Q: What does PBEsol give for PbSb2O6-type MnSb2O6?
A: The volume per atom is 12.1 A^3/atom.
In the lab, it shows a volume of 12.16 Å³/atom (298 K, diffraction).

Task: estimate the HSE06 result for AlGaSc2N4 (space group P4/mmm, no. 123) (+1.2% biaxial strain in the (001) plane).
Answer: volume per atom 10.4 A^3/atom

Q: What does PBEsol give for SiSn (space group Fmmm, no. 69) (+1.6% biaxial strain in the (010) plane)?
A: The volume per atom is 28.6 A^3/atom.

Task: estimate the r2SCAN result for ZrTiCN (space group R3m, no. 160).
Answer: volume per atom 11.2 A^3/atom

Task: estimate the SevenNet-l3i5 (machine-learned potential) result for PtCo2Mn (space group P4/mmm, no. 123).
Answer: volume per atom 12.6 A^3/atom

Q: What does r2SCAN give for BiMg2S (space group R-3m, no. 166)?
A: The volume per atom is 22.2 A^3/atom.

Q: What does N12-SX give for MgCa2NP (space group P4/mmm, no. 123)?
A: The volume per atom is 18.3 A^3/atom.

Q: What does LDA give for BiYNa2Se4 (space group P2/m, no. 10)?
A: The volume per atom is 24.8 A^3/atom.

Q: What does PET-MAD-S 1.6+D3(BJ) (machine-learned potential) give for LuFrSe2 (space group R-3m, no. 166)?
A: The volume per atom is 31.9 A^3/atom.

Q: What does SevenNet-0 (machine-learned potential) give for RuSrP (space group P4/nmm, no. 129)?
A: The volume per atom is 25.3 A^3/atom.

Q: What does PBEsol give for ZrS (space group P4/nmm, no. 129)?
A: The volume per atom is 17.3 A^3/atom.
In the lab, ZrS (P4/nmm) shows a volume of 19.88 Å³/atom (diffraction).

Q: What does LDA give for Mg3SrS4 (space group P4/mmm, no. 123)?
A: The volume per atom is 19.6 A^3/atom.